{"formula": "SrHg2Si2", "sg": "Imm2", "xc": "SevenNet-l3i5 (machine-learned potential)", "remark": "without LO-TO splitting", "highest-frequency Γ mode without LO–TO splitting [cm⁻¹]": 305}
{"formula": "Ga3InAlN5", "sg": "Cm", "xc": "PET-OMAD-S+D3(BJ) (machine-learned potential)", "remark": "without LO-TO splitting", "highest-frequency Γ mode without LO–TO splitting [cm⁻¹]": 667}
{"formula": "VReSe4", "sg": "P-6m2", "xc": "PBE+D3(BJ)", "ρ [g/cm3]": 8.053, "⟨d_NN⟩ [angstrom]": 2.495, "a [angstrom]": 3.297, "lattice parameter c [angstrom]": 12.12, "average nearest-neighbor distance at the 6-coordinate V site [angstrom]": 2.471}
{"formula": "ordered RbBr0.75Cl0.25", "sg": "No. 221", "xc": "GGA-PBE", "electron effective mass [m_e]": 0.40}
{"formula": "spinel CdRh2O4", "xc": "r2SCAN meta-GGA", "V/N [Å³ per atom]": 12}
{"formula": "zinc-blende CdS", "sg": "F-43m", "case": "-1% biaxial strain in the (001) plane", "xc": "GGA-PBE", "remark": "doubtful", "ε(0)": 10, "experiment": "unstrained CdS (P63mc): static permittivity = 9.53 (compressional-mode transducer orientation)"}
{"formula": "fluorite-type silicon dioxide", "xc": "r2SCAN meta-GGA", "total energy with respect to the C2221 structure [meV atom⁻¹]": 1336}
{"formula": "InAlO3", "sg": "No. 160", "case": "+1.6% uniaxial deformation along [0001]", "xc": "GGA-PBE", "remark": "without LO-TO splitting", "highest-frequency Γ mode without LO–TO splitting [cm⁻¹]": 612}
{"formula": "HfPt2Se6", "sg": "No. 12", "xc": "GGA-PBE", "remark": "doubtful: it includes the strain energy of another functional's geometry", "E_form [eV atom⁻¹]": -0.6}
{"formula": "double perovskite Ba2GdSbO6", "xc": "GGA-PBEsol", "max. atomic spin moment m_s [μB]": 6.891}
{"formula": "ordered NbAs0.75P0.25", "sg": "No. 5", "xc": "PET-MAD-S 1.6+D3(BJ) (machine-learned potential)", "compression modulus [GPa]": 165}
{"formula": "ZrTiSi4", "sg": "F222", "xc": "GGA-PBE", "V/N [Å³ per atom]": 16}
{"formula": "ZrTaCu2", "sg": "No. 99", "xc": "DFT-LDA", "average DOS within approximately ±0.4 eV of the Fermi level [states/eV per atom]": 0.872}
{"formula": "tungsten(VI) oxide", "sg": "No. 113", "xc": "HSE06 hybrid DFT", "calculated direct band gap [eV]": 2.325, "experiment": "WO3 (P21/c): smallest direct gap = 3.5 eV (direct optical gap, photoelectrochemical)"}
{"formula": "MoSeS", "sg": "P-6m2", "case": "+0.75% biaxial strain in the (0001) plane", "xc": "DFT-LDA", "orientationally averaged effective hole mass (harmonic average) [m_e]": 0.774}
{"formula": "beta-bismuth monoiodide", "xc": "PBE+D3(BJ)", "a [angstrom]": 14.55, "b-axis lattice constant [angstrom]": 4.372, "lattice parameter c [angstrom]": 10.48, "ρ [g/cm3]": 7.075, "⟨d_NN⟩ [angstrom]": 3.089, "β angle of the conventional unit cell [deg]": 109.0, "experiment": "a = 14.359, b = 4.423, c = 10.481 Å (single crystal, 302 K, single-crystal X-ray diffraction, on the paper's own axes)"}